{"formula": "La1 O3 Ti1", "sg": "R-3", "measured": "La1 O3 Ti1 (Pm-3m): volume 12.05 Å³/atom (diffraction)", "xc": "PET-OMat-S (machine-learned potential)", "cell volume per atom [Å³/atom]": 14}
{"formula": "Cd2MnO3", "sg": "Immm", "xc": "PBE+U", "cell volume per atom [Å³/atom]": 13}